DFT results

1. rhombohedral O9Pb3Sc4 (No. 148), at the lattice parameters of Ba3Sc4O9: hybrid DFT (HSE06) lowest optical phonon at the zone centre (negative if imaginary) -128.0 cm⁻¹
2. tetragonal Cd3Mg2SeTe4 (No. 119), at 1 gigapascals: MGGAC theoretical band gap 2.50 eV
3. WNi2 (P6/mmm): PET-OMAD-S (machine-learned potential) shear modulus (Hill average) 92.15 GPa, Young's modulus (Hill average) 247.5 GPa, elastic constant C11 424.4 GPa, elastic constant C12 235.1 GPa, elastic constant C13 117.9 GPa, elastic constant C33 575.8 GPa
4. orthorhombic GeTe (No. 63): r2SCAN+rVV10 density of states within about 0.2 eV of the Fermi level 0.188 states/eV per atom, mean Fermi velocity 5.633 10⁵ m/s
5. tetragonal AsNbZr (No. 139), +1.6% (001) biaxial strain: hybrid DFT (HSE06) (remark: without LO-TO splitting) highest zone-center phonon frequency 275 cm-1
6. hexagonal SeZn, +0.5% strain applied along the [11-20] axis: PBEsol+U (remark: without LO-TO splitting) highest zone-center phonon frequency 214 cm-1; vs observed: unstrained SeZn (zinc blende, F-43m): highest zone-centre phonon 205 cm⁻¹ (powder, 300 K, Raman scattering)
7. trigonal AgAl2Cu2 (No. 156): DFT (r2SCAN) formation energy -0.12 eV/atom
8. cubic Ba2NbO6Ti (No. 225): MN12-L density of states within about 0.2 eV of the Fermi level 0.223 states/eV per atom